DFT results

formula, space group, system, experimental value, functional, remark, result
antiperovskite Ba3SnO, Pm-3m, "Cl substituting for O, 1 in 8", -, r²SCAN, -, cell length a 5.528 Å; avg. dopant–NN distance (6 neighbors) 3.010 Å; lattice volume change on a per-atom basis 3.398 %
SrCoRuGe2, I-4m2, "Ir substituting for Co, 1 in 5", -, HSE, -, substitution energy -1.6 eV
(10-10)-oriented Mg₃Y₃Pt₂Al surface, P-62m, d_slab = 19.3 Å, -, r²SCAN, -, average nearest-neighbour interatomic distance 2.818 Å; film thickness measured between the outermost atomic centers 18.07 Å; shortest interatomic distance d_min 2.659 Å
(110)-oriented Hf₃TaFe₄ surface, P4/mmm, d_slab = 6.5 Å, -, r²SCAN, -, E_surf 2.3 J/m²
YZrBi, P4/nmm, "(100) surface, 6.5 Å film", -, MACE-MPA-0 (machine-learned potential), -, E_surf 1.1 J/m²
(010)-oriented AgCd₂GaSe₄ surface, Cm, d_slab = 4.2 Å, -, GGA-PBEsol, -, electron affinity (EA) 3.8 eV
Ti2CoIn, C2/m, -, -, PET-OMat-S (machine-learned potential), -, lowest zone-centre optic mode frequency (negative when imaginary) 64.07 cm-1
MnFe₆Ge, P-6m2, "zinc at the iron position (Zn(Fe)) (site 2 of 2), 1 of 18 replaced", -, HSE, doubtful, substitution energy -0.2 eV
M'-yttrium tantalate, P2/c, "cadmium at the yttrium position (Cd(Y)), 1 of 4 replaced", -, r2SCAN+rVV10, -, M_tot per cell 1 μ_B; highest spin magnetic moment among all atomic sites 0.174 μ_B
(010)-oriented ordered PbCdS₁.₅Te₀.₅ surface, Cm, d_slab = 4.1 Å, -, r²SCAN, -, IP 5.5 eV
ordered InTe₀.₅S₀.₅, -, "selenium at the sulfur position (Se(S)) in a sheet, 1 of 9 replaced", -, N12, -, theoretical largest gap near E_F 1.028 eV; theoretical HOMO-LUMO gap 1.028 eV
wolframite-type nickel molybdate, -, "rhenium at the nickel position (Re(Ni)), 1 of 4 replaced", -, r²SCAN, not the ground state, cell length a 4.578 Å; unit cell dimension b 5.655 Å; c lattice constant 4.942 Å; avg. dopant–NN distance (6 neighbors) 1.993 Å; lattice volume change on a per-atom basis 1.661 %
KRbCd2Ir2Cl12, C2, -, -, r²SCAN, doubtful, effective mass of electrons 4.23 m_0
Pd₂Au₅Ag, Pbam, "cadmium at the silver position (Cd(Ag)), 1 of 4 replaced", -, r²SCAN, -, DOS within ~0.4 eV of E_F 0.298 states/eV per atom
CuCdAlS₃, Cm, "neutral antisite cadmium on the aluminum sublattice (Cd(Al)), 36-atom supercell, referenced to the pure elements", -, GGA-PBEsol, -, formation energy E_f 1.7 eV
Cu₂SiTe₃, Cc, -, -, PBE0-1/3, -, theoretical largest gap near E_F 1.914 eV; theoretical HOMO-LUMO gap 1.914 eV
(010)-oriented Ca₃Ni₂Ga₄ surface, C2/m, d_slab = 8.6 Å, -, HSE, -, theoretical band gap E_g 0.0 eV
calcium nitride hydride, Fd-3m, -, "volume = 16.28 Å³/atom (293 K, diffraction)", HSE, -, volume 16 Å³ per atom
ordered Ba₀.₂₅Sr₀.₇₅LaNSe, P1, -, -, GGA-PBEsol, -, "E_mix (ref. BaLaNSe and SrLaNSe, both Pca21) 10.87 meV/atom"
ordered K₀.₅Na₀.₅NbO₃, Pm, "lithium at the potassium position (Li(K)), 1 of 4 replaced", -, optB88-vdW, doubtful: it includes the strain energy of another functional's geometry, substitution energy 0.6 eV
(010)-oriented La₃Ru₂Cu₄ surface, C2/m, d_slab = 8.4 Å, -, HSE, -, DOS within ~0.2 eV of E_F 0.304 states/eV per atom
RhSn₄, P4/nbm, -, "RhSn4 (P3121): Debye temperature = 270 K (single crystal, calorimetric, low-temperature specific heat)", GGA-PBEsol, -, single-crystal elastic constant C33 87.91 GPa; single-crystal elastic constant C44 35.70 GPa; polycrystalline Poisson's ratio ν (Hill average) 0.316; longitudinal wave speed c_L in a polycrystal 3.716 km s⁻¹; transverse sound velocity v_t of the polycrystalline aggregate 1.927 km s⁻¹; Debye temperature from elastic wave velocities 226.7 K
InB5P3As3, Cm, "neutral As vacancy (next to 4 B), 36-atom cell", -, DFT-LDA, -, DOS within ~0.4 eV of E_F 0.175 states/eV per atom
hexagonal yttrium indium oxide, P6₃cm, "niobium at the indium position (Nb(In)), 1 of 6 replaced", -, GGA-PBEsol, -, substitution energy -2.0 eV
Mg₅Pd₆Sn, P2/m, "zinc at the palladium position (Zn(Pd)) (next to 7 Mg, 6 Pd and 1 Sn), 1 of 12 replaced", -, WC, -, DOS within ~0.4 eV of E_F 0.351 states/eV per atom
In₃P₂O₈, I-43d, "silicon at the phosphorus position (Si(P)), 1 of 8 replaced", -, r2SCAN+D3(BJ)-ATM, doubtful: the cell isn't fully relaxed, substitution energy 0.5 eV
La₃Ag₃Ga₆Al₂In, F222, -, -, MACE-MPA-0 (machine-learned potential), -, bulk elastic modulus 71 GPa
La2NiAgZn, P21/m, "(010) surface, 4.5 Å film", -, HSE, -, DOS within ~0.2 eV of E_F 0.602 states/eV per atom
(11-20)-oriented La₂FePdO₆ surface, R-3, d_slab = 8.5 Å, -, GGA-PBEsol, not the ground state, net spin moment 0.4 Bohr magnetons per atom
Na2ScO6I, R-3, "Br substituting for I, 1 in 4", -, HSE, -, substitution energy 5.1 eV
Mn₃Fe₂Co₃, Pmm2, -, -, GGA-PBEsol, doubtful, net spin moment 0.1 Bohr magnetons per atom
Pd₂AuZn, P4/mmm, "neutral antisite gold on the zinc sublattice (Au(Zn)), 32-atom supercell, referenced to the pure elements", -, PET-MAD-S 1.6 (machine-learned potential), -, formation energy E_f 1.2 eV